crystal & space group & case & method & remark & result & experimental value \\
\hline
tetragonal TaFePb2O6 & P4/mmm & - & r2SCAN+SOC & not the ground state; doubtful: the k-mesh, or the interpolation on it, may be too coarse & net magnetic moment 0.49 μB/atom & - \\
hexagonal Zn5Er & P6/mmm & - & MGGAC & - & computed band gap 0.00 eV & - \\
cubic VNbBr6 & Fm-3m & - & DFT (r2SCAN) & - & lattice constant a 10.36 Å; density 3.722 g/cm³; mean distance to the nearest neighbour 2.568 Å; shortest distance from V to its first shell of neighbours 2.619 Å; longest distance from V to its first shell of neighbours 2.619 Å & - \\
Co7Al & Fm-3m & +1.5% biaxial strain in the (001) plane & MEAM (force field) & - & volume 12.0 Å³/atom & - \\
monoclinic AlTi2BaO6 & Cm & ε_[001] = -1%, uniaxial & DFT (PBEsol) & - & computed band gap 0.00 eV & - \\
Co5In2Ni & R3m & - & PET-OMat-S (machine-learned potential) & - & formation energy 0.38 eV/atom & - \\
tetragonal Ti5Se4 & I4/m & P = 5 GPa & DFT (r2SCAN) & - & lattice constant a 9.523 Å; lattice constant c 3.438 Å; density 5.914 g/cm³; mean distance to the nearest neighbour 2.567 Å; shortest distance from Se to its first shell of neighbours 2.554 Å; longest distance from Se to its first shell of neighbours 2.674 Å & - \\
tetragonal Au8Fe & I4/mmm & - & DFT (LDA) & - & net magnetic moment 0.34 μB/atom & - \\
hexagonal NiFeSi & P63/mmc & - & hybrid DFT (HSE06) & doubtful & formation energy -0.35 eV/atom & - \\
rhombohedral ordered Cd0.75Hg0.25S & R3m & - & TM & - & onset of strong absorption (10 per μm) 2.406 eV; reflectance at 589 nm 21.82 %; refractive index at 589 nm 2.707; extinction coefficient at 589 nm 0.329; refractive index at 193 nm 2.084; extinction coefficient at 193 nm 1.611 & - \\
trigonal Zn3Cd3SSe5 & P3m1 & - & M06-SX & - & computed smallest direct gap 1.742 eV; hole mass (harmonic mean over directions) 0.399 m_e & - \\
monoclinic AuF3 & C2/m & - & vdW-DF-C09 & - & computed band gap 1.29 eV & - \\
monoclinic BiSn2Pd8 & C2/m & ε_[100] = +1.6%, uniaxial & PET-OMAD-S (machine-learned potential) & - & energy relative to the unstrained cell 0.996 meV/atom; uniaxial stress, positive in tension 1.190 GPa & - \\
vacancy-ordered double perovskite Rb2SeBr6 & - & ε_[111] = +2.4%, uniaxial & LAK & doubtful & mean electron effective mass 0.42 m_e & - \\
beta-brass (CuZn) & Pm-3m & -1.5% biaxial strain in the (111) plane & PET-OMAD-S (machine-learned potential) & - & volume 12.0 Å³/atom & unstrained CuZn (Pm-3m): volume 12.77 Å³/atom (diffraction) \\
cubic ordered Ba0.5Sr0.5Zr0.5Ti0.5O3 & F-43m & ε_[001] = +1.5%, uniaxial & DFT (PBEsol) & doubtful & hole mass (harmonic mean over directions) 1.218 m_e & - \\